trigonal NaLi2IrH6 (P-3m1) was studied in LDA, where its computed band gap equals 2.98 eV.

trigonal BaZn7O8 (P3m1) was studied in DD-r2SCANH, where its computed band gap equals 2.92 eV.

triclinic C10H6Te2 (P-1) (-2.4% biaxial strain in the (001) plane) was studied in r2SCAN+D4+SOC, where its computed band gap equals 2.11 eV.

HfW4Si3C8 (P3m1) (+3% biaxial strain in the (0001) plane) was studied in vdW-DF3-opt1, where its computed band gap equals 0.00 eV.

rhombohedral Pb2SnCdTe4 (R-3m) was studied in PBEsol (remark: doubtful: the gap is so narrow that the bands may be crossed or inverted), where its computed band gap equals 0.08 eV.

Within r2SCAN, cubic manganese fluorotitanate (Fm-3m) is found to have a computed band gap of 1.45 eV.

cubic silicon(IV) bromide (I-43m) (at 2 GPa) was studied in HSE06+D3, where its computed band gap equals 5.18 eV.

monoclinic ordered Sn0.5Ge0.5O2 (P2_1/c) was studied in SCAN, where its computed band gap equals 1.70 eV.

Experiment gives CsSnI2Br (phase not stated) an optical gap of 1.37 eV (Tauc plot). Within HSE06@PBE, orthorhombic CsSnI2Br (Pmmm) (started as Pmmm) is found to have a computed band gap of 2.06 eV.

As measured, unstrained SnNb2O6 (C2/c) has a band gap of 2.3 eV. Within LDA, SnNb2O6 (C2/c) (-2.4% uniaxial strain along [100]) is found to have a computed band gap of 1.71 eV.

Within r2SCAN, tetragonal PrTiGe (P4/nmm) is found to have a computed band gap of 0.00 eV.

Nb2VReS8 (Imm2) was studied in HSE06+D3(BJ), where its computed band gap equals 0.00 eV.

Al3MoC4 (R-3m) (on the lattice of Ti3MoC4) was studied in HSE03, where its computed band gap equals 0.00 eV.

Experiment gives ZrV2 (Fd-3m) a band gap of 0 eV (a metal, no gap). hexagonal ZrV2 (P6/mmm) was studied in AM05, where its computed band gap equals 0.00 eV.

monoclinic Zr4Ta2SiC4 (C2/m) (at 2 GPa) was studied in vdW-DF-cx, where its computed band gap equals 0.00 eV.

Within HSE06+D3(BJ), trigonal HfZr2SSe5 (P3m1) is found to have a computed band gap of 1.10 eV.

rhombohedral potassium metaniobate (R3m) (+2% biaxial strain in the (10-10) plane) was studied in B3PW91, where its computed band gap equals 3.72 eV.

rhombohedral C3H12AlN (R3m) (at 3 GPa) was studied in HSE06+D3, where its computed band gap equals 6.77 eV.

Within B1WC, Cd2Hg3S2Se3 (Cm) is found to have a computed band gap of 0.48 eV.

Pb5Ge4Si7 (Pm) (+5.4% shear strain between [010] and [001]) was studied in HSE06, where its computed band gap equals 0.00 eV.

Within TM, B19 VPt (Pmma) is found to have a computed band gap of 0.00 eV.

orthorhombic SbGaS2Se (Cmc2_1) was studied in HSE06+D3(BJ), where its computed band gap equals 2.15 eV.

Within SCAN0, triclinic Al3AuO6 (P-1) (remark: doubtful: the step to a band edge, which was taken from another method's bands, may not hold here) is found to have a computed band gap of 4.61 eV.

Bi2AlSbTe6 (Pm) was studied in rVV10 (remark: doubtful: the gap is so narrow that the bands may be crossed or inverted), where its computed band gap equals 0.08 eV.

Cs4Au2AsP (Amm2) (-2.4% uniaxial strain along [100]) was studied in HSE06, where its computed band gap equals 1.42 eV.

Within r2SCAN-L, delta-tungsten mononitride (+4.5% uniaxial strain along [0001], other dimensions held) is found to have a computed band gap of 0.00 eV.

Experimentally, unstrained Xe (solid) has a band gap of 9.3 eV (at normal density). Within DSH, cubic xenon (Im-3m) (+2.4% shear strain between [001] and [110]) is found to have a computed band gap of 10.26 eV.

Within HSE06, trigonal ordered Cs0.5Na2Li0.5Bi (P3m1) (remark: doubtful: the gap is so narrow that the bands may be crossed or inverted) is found to have a computed band gap of 0.11 eV.

Within HSE06, trigonal Mg4Zn2S3Te3 (P3m1) is found to have a computed band gap of 2.26 eV.

Within LDA, Zr4NO (I41md) (-3% uniaxial strain along [001]) is found to have a computed band gap of 0.00 eV.

Within PBEsol+D3(BJ), Ba5Sb2OTe (P4/mmm) is found to have a computed band gap of 0.47 eV.

Within HSE06, Heusler MnCo2Sn (+3% uniaxial strain along [110], other dimensions held) is found to have a computed band gap of 0.00 eV.